| Formula | Space group | Case | Theory | Result | lab value |
|---|---|---|---|---|---|
| rhombohedral MgZnSSe | No. 160 | - | DFT (r2SCAN) | a-axis length 3.990 Å; c 19.73 Å; calculated density 3.675 g/cc; mean nearest-neighbour (NN) spacing 2.428 Å; min. internuclear distance 2.409 Å | - |
| monoclinic GaAl$_{5}$N$_{6}$ | No. 8 | - | DFT (LDA) | a-axis length 11.34 Å; lattice constant b 3.105 Å; c 7.335 Å | - |
| monoclinic Zn$_{5}$S$_{4}$Se | No. 8 | Al$_{\mathrm{Zn}}$ defect (site 4 of 5), substituted fraction x = 1/15 | DFT-PBEsol | a-axis length 12.77 Å; lattice constant b 3.862 Å; c 9.409 Å; average of the 4 shortest interatomic distances from the doping site 2.298 Å; ΔV$_{atom}$/V$_{atom}$ 1.629 % | - |
| gamma-InSe | R3m | - | PBE+D3(BJ) | a-axis length 4.021 Å; c 24.96 Å | a = 4 Å (rhombohedral, X-ray diffraction) |
| Lu3AlO6 | R-3 | - | DFT-PBEsol | a-axis length 9.038 Å; c 10.40 Å; calculated density 8.770 g/cc; mean nearest-neighbour (NN) spacing 2.007 Å; mean nearest-neighbour (NN) distance of aluminum for a coordination number of 6 1.945 Å | - |
| trigonal PtAsF | No. 156 | - | rev-vdW-DF2 | a-axis length 3.450 Å; c 4.869 Å; calculated density 9.563 g/cc; mean nearest-neighbour (NN) spacing 2.410 Å; average interlayer spacing 4.869 Å | - |
| tetragonal WMoO$_{6}$ | No. 129 | - | DFT-PBEsol | a-axis length 5.302 Å; c 7.936 Å | - |
| cubic Ba$_{2}$ZrNbO$_{6}$ | No. 225 | Sb$_{\mathrm{Nb}}$ defect, substituted fraction x = 1/4 | DFT-PBE | a-axis length 8.444 Å; average of the 6 shortest interatomic distances from the doping site 2.222 Å; ΔV$_{atom}$/V$_{atom}$ 3.204 % | - |
| ilmenite-type MgGeO$_{3}$ | No. 148 | - | DFT-PBE | a-axis length 5.011 Å; c 13.93 Å | a = 4.937, c = 13.741 Å (298 K, X-ray powder diffraction) |
| MgInAlO4 | R3m | - | DFT-PBE | a-axis length 3.316 Å; c 25.41 Å | - |
| WMoN2 | Imm2 | - | DFT-PBEsol | a-axis length 2.847 Å; lattice constant b 5.703 Å; c 4.934 Å; calculated density 12.76 g/cc; mean nearest-neighbour (NN) spacing 2.157 Å; min. internuclear distance 2.157 Å | - |
| orthorhombic Ta$_{4}$VC$_{5}$ | No. 71 | - | DFT-PBEsol | a-axis length 3.109 Å; lattice constant b 4.396 Å; c 15.50 Å; calculated density 13.08 g/cc; mean nearest-neighbour (NN) spacing 2.175 Å; min. internuclear distance 2.149 Å | - |
| tetragonal Mg$_{3}$ZnO$_{4}$ | No. 111 | -1% biaxial strain in the (001) plane | DFT-PBE | a-axis length 4.563 Å; c 4.673 Å | - |
| rhombohedral CdGeP$_{2}$ | No. 160 | - | DFT-PBEsol | a-axis length 4.008 Å; c 19.59 Å | - |
| rhombohedral SnHfGe$_{2}$ | No. 160 | Ga$_{\mathrm{Hf}}$ defect, substituted fraction x = 1/7 | DFT-PBE | a-axis length 4.298 Å; c 21.77 Å; average of the 4 shortest interatomic distances from the doping site 2.538 Å; ΔV$_{atom}$/V$_{atom}$ -1.619 % | - |
| trigonal Zr$_{2}$SSe$_{2}$Te | No. 156 | - | r2SCAN+D3(BJ) | a-axis length 3.714 Å; c 26.28 Å | - |
| trigonal PbSiGe$_{2}$ | No. 156 | - | DFT-PBEsol | a-axis length 4.170 Å; c 6.921 Å | - |
| orthorhombic LiTaO$_{3}$ | No. 63 | F$_{\mathrm{O}}$ defect (next to 2 Li and 1 Ta), 8.33% F doping | DFT-PBEsol | a-axis length 6.451 Å; lattice constant b 7.868 Å; c 5.599 Å; average of the 3 shortest interatomic distances from the doping site 2.185 Å; ΔV$_{atom}$/V$_{atom}$ 1.672 % | - |
| α-quartz SiO2 | P3121 | Ga substituting for Si, 1 in 9 | DFT (r2SCAN) | a-axis length 5.025 Å; c 5.452 Å; average of the 4 shortest interatomic distances from the doping site 1.814 Å; ΔV$_{atom}$/V$_{atom}$ 3.373 % | - |
| Heusler LuAu$_{2}$In | - | Al$_{\mathrm{In}}$ defect, 12.5% Al doping | DFT (r2SCAN) | a-axis length 6.847 Å; average of the 8 shortest interatomic distances from the doping site 2.790 Å; ΔV$_{atom}$/V$_{atom}$ -1.018 % | - |
| rocksalt HfN | No. 225 | Nb$_{\mathrm{Hf}}$ defect, substituted fraction x = 1/27 | DFT-PBE | a-axis length 4.544 Å; average of the 6 shortest interatomic distances from the doping site 2.307 Å; ΔV$_{atom}$/V$_{atom}$ -0.236 % | - |
| Li2GaAlO4 | C2221 | Cd substituting for Li (site 1 of 2), 1 in 8 | DFT-PBEsol | a-axis length 7.547 Å; lattice constant b 7.469 Å; c 6.434 Å; average of the 4 shortest interatomic distances from the doping site 2.246 Å; ΔV$_{atom}$/V$_{atom}$ 4.704 % | - |
| trigonal InGa$_{3}$As$_{2}$Sb$_{2}$ | No. 156 | +1.6% biaxial strain in the (0001) plane | DFT-PBE | a-axis length 4.360 Å; c 14.15 Å | - |
| rhombohedral NaLiNb$_{2}$O$_{6}$ | No. 146 | - | DFT-PBE | a-axis length 5.393 Å; c 14.00 Å; calculated density 4.402 g/cc; mean nearest-neighbour (NN) spacing 1.960 Å; mean nearest-neighbour (NN) distance of niobium for a coordination number of 3 1.886 Å | - |
| monoclinic Ga$_{4}$Al$_{2}$P$_{5}$N | No. 5 | Ge$_{\mathrm{Ga}}$ defect (next to 1 N and 3 P), 8.33% Ge doping | DFT (r2SCAN) | a-axis length 5.322 Å; lattice constant b 15.70 Å; c 5.309 Å; average of the 4 shortest interatomic distances from the doping site 2.289 Å; ΔV$_{atom}$/V$_{atom}$ 0.457 % | - |
| kesterite Cu$_{2}$ZnSnSe$_{4}$ | - | vanadium atom occupying a Sn lattice site, substituted fraction x = 1/4 | DFT-PBEsol | a-axis length 5.632 Å; c 11.24 Å; average of the 4 shortest interatomic distances from the doping site 2.377 Å; ΔV$_{atom}$/V$_{atom}$ -1.989 % | - |
| willemite-II Si$_{3}$N$_{4}$ | - | Ga$_{\mathrm{Si}}$ defect, substituted fraction x = 1/12 | DFT-PBEsol | a-axis length 6.501 Å; average of the 4 shortest interatomic distances from the doping site 1.900 Å; ΔV$_{atom}$/V$_{atom}$ 2.083 % | - |
| MnFe2CoNi2 | P2/m | - | DFT-PBE | a-axis length 4.167 Å; lattice constant b 2.761 Å; c 6.238 Å; calculated density 8.119 g/cc; mean nearest-neighbour (NN) spacing 2.458 Å; β (conventional cell) 102.2 ° | - |
| ZnO | P42/mnm | - | DFT-PBEsol | a-axis length 5.518 Å; c 3.243 Å | - |
| orthorhombic CuInAl | No. 38 | Hg$_{\mathrm{In}}$ defect (next to 9 Al, 4 Cu and 2 In), 25% Hg doping | DFT-PBE | a-axis length 9.080 Å; lattice constant b 5.158 Å; c 9.007 Å; average of the 15 shortest interatomic distances from the doping site 3.087 Å; ΔV$_{atom}$/V$_{atom}$ -0.017 % | - |
| triclinic TiBr$_{3}$ | No. 2 | - | PBE+D3(BJ) | a-axis length 6.258 Å; lattice constant b 6.305 Å; c 7.175 Å; calculated density 4.497 g/cc; mean nearest-neighbour (NN) spacing 2.544 Å; average interlayer spacing 6.194 Å | a = 6.424, b = 6.438, c = 7.236 Å (crystal structure determination, on the paper's own axes); TiBr3 (R-3): density 4.4 g/cm³ |
| monoclinic Ir$_{2}$SbAsS$_{2}$ | No. 4 | - | DFT-PBEsol | a-axis length 5.901 Å; lattice constant b 5.901 Å; c 5.908 Å; calculated density 10.42 g/cc; mean nearest-neighbour (NN) spacing 2.394 Å; β (conventional cell) 91.38 ° | - |